Calculated properties

formula	space group	case	method	mean atomic volume [A^3/atom]	observed
monoclinic Al1 Na1 Se2	C2/c	-	HSE06	26	-
orthorhombic F1 Pd1 Se2	C222_1	-	r²SCAN	19	-
Ru	-	-	vdW-DF3-opt1	13	volume 13.57 Å³/atom (diffraction)
PtPdAgIn	Pmmm	-	vdW-DF2	19	-
rhombohedral ordered Sc0.6In0.4N	R-3m	-	r²SCAN	12	-
trigonal Al2 Ga1 P3	P3m1	P = 0.5 GPa	r²SCAN	20	-
tetragonal Mg3 Sn1 Te4	I-42m	-	HSE06	37	-
cubic In1 N1	F-43m	ε_[111] = -2.4%, uniaxial	r²SCAN	15	unstrained In1 N1 (P63mc): volume 15.39 Å³/atom (diffraction)